Rb2LiAsO4 (space group Cmc21) was studied in r2SCAN, where its magnetic moment equals 0.00 μB per atom.
Within r2SCAN, Ti2CuAl5 (space group P4/mmm) is found to have a magnetic moment of 0.00 μB per atom.
Within PBE, MgZrS2 (space group P63/mmc) is found to have a magnetic moment of 0.00 μB per atom.
Within r2SCAN+rVV10, LiGaTe2 (space group Pna21) is found to have a magnetic moment of 0.00 μB per atom.
Within r2SCAN+rVV10, double perovskite La2MgPtO6 is found to have a magnetic moment of 0.00 μB per atom.
HgNi2Te3 (space group P-3m1) was studied in r2SCAN+rVV10, where its magnetic moment equals 0.00 μB per atom.
Within optB86b-vdW, H2POI3 (space group Cm) is found to have a magnetic moment of 0.00 μB per atom.
Within r2SCAN, RbOsO3 (space group R-3m) is found to have a magnetic moment of 0.00 μB per atom.
Rb3As (space group P63/mmc) was studied in r2SCAN+rVV10, where its magnetic moment equals 0.00 μB per atom.
Within PBE, Mn3GaN (space group R-3m) is found to have a magnetic moment of 0.00 μB per atom.
Within HSE06, Al4GeO8 (space group C2/m) is found to have a magnetic moment of 0.00 μB per atom.
PbLa2MnO6 (space group Fm-3m) was studied in r2SCAN+U, where its magnetic moment equals 0.00 μB per atom.
La2MgMoO6 (space group P-1) was studied in r2SCAN+U, where its magnetic moment equals 0.00 μB per atom.
As measured, Co2FeSn (Fm-3m) has a saturation moment per atom of 1.295 μB (film, 5 K, magnetometry). Heusler Co2FeSn was studied in PBE, where its magnetic moment equals 1.43 μB per atom.
Within r2SCAN, K2PdRhF6 (space group P4/m) is found to have a magnetic moment of 0.00 μB per atom.
Within r2SCAN+rVV10, CuNiS6 (space group Pnn2) is found to have a magnetic moment of 0.00 μB per atom.